DFT results

hafnium trisulfide (HfS₃) (P2₁/m); rVV10; calculated Eg: 1.17 eV; vs observed: band gap = 2.45 eV (monoclinic P2_1/m, single crystal, UV-VIS absorption)